First-principles data

At the DFT (r2SCAN) level, zeta′-Au5Sn shows an a of 5.149 Å and a c-axis length of 14.44 Å. Experimentally, it has a = 5.092, c = 14.333 Å (diffraction).
According to DFT (r2SCAN), the (100) facet of hafnium germanate in Cmmm (9.7 Å thick film) has an E_vac − E_CBM of 6.79 eV.